{"compound": "Fe13Ge2", "space_group": "C2/m", "system": "(510) surface", "method": "r2SCAN", "surface energy [J/m2]": 2.31}
{"compound": "Bi12In3CrO28", "space_group": "P1, triclinic", "method": "r2SCAN", "remark": "the magnetic order is undecided", "largest atomic moment [μB]": 0.20, "magnetisation [T]": 0.02, "lead of parallel spins over the best other order [meV per magnetic atom]": 0.0}
{"compound": "Sc6Pd7Al16", "space_group": "Fm-3m, cubic", "method": "r2SCAN+rVV10", "volume [Å³/atom]": 16.4}
{"compound": "Sr5Au2O8", "space_group": "I4/mmm", "system": "neutral Sr vacancy", "method": "r2SCAN", "change of the net moment by a vacancy [μB]": 0.77}
{"compound": "Zr3Ru4Ga", "space_group": "P4/mmm", "system": "dilute V solute", "method": "r2SCAN", "heat of solution of V [eV]": -0.34, "heat of solution of V at saturation [eV]": 0.97, "change of volume by one atom of V [Å³]": -7.6}
{"compound": "PuRuB2 (101)", "space_group": "Pnma, orthorhombic", "method": "RPBE", "adsorption energy of H by RPBE [eV]": -0.74, "adsorption energy of S by RPBE [eV]": -2.34, "adsorption energy of H less that of S by RPBE [eV]": 1.61}
{"compound": "TiTaTc2", "space_group": "Fm-3m", "system": "(331) surface", "method": "r2SCAN", "surface energy [J/m2]": 3.17}
{"compound": "MoBe8Sn4Si3As16", "space_group": "I-4, tetragonal", "method": "HSEsol", "magnetic moment [μB/atom]": 0.06}
{"compound": "CsLiZnTe2", "space_group": "I-4m2", "method": "r2SCAN+rVV10", "density [g/cm³]": 4.98, "energy above competing phases [meV/atom]": -39, "cohesive energy [eV/atom]": 2.87}
{"compound": "3R-niobium diselenide", "method": "r2SCAN+rVV10", "remark": "the magnetic order is undecided", "magnetic moment [μB/atom]": 0.30}
{"compound": "SrMgAu5", "space_group": "I-4m2, tetragonal", "method": "r2SCAN", "magnetic moment [μB/atom]": 0.00}
{"compound": "Pd7In", "space_group": "I4/mmm, tetragonal", "system": "point defect Co_i", "method": "r2SCAN", "binding energy of one added Co atom [eV]": -2.42, "volume that one added Co atom takes up [Å³]": 22.3, "change of the cell's net moment with one Co atom added [μB]": 7.64}
{"compound": "YZn5", "space_group": "P6/mmm, hexagonal", "method": "r2SCAN", "volume [Å³/atom]": 16.6, "experiment": "volume = 17.00 Å³/atom (diffraction)"}
{"compound": "MgAu14In", "space_group": "Amm2", "system": "(010) surface", "method": "r2SCAN", "surface energy [J/m2]": 0.89}
{"compound": "GdPaAs2", "space_group": "P4/mmm, tetragonal", "method": "r2SCAN", "bulk modulus [GPa]": 94}
{"compound": "Nb3Mo7", "space_group": "C2/m", "method": "r2SCAN+rVV10", "shear modulus [GPa]": 106, "Young's modulus [GPa]": 278}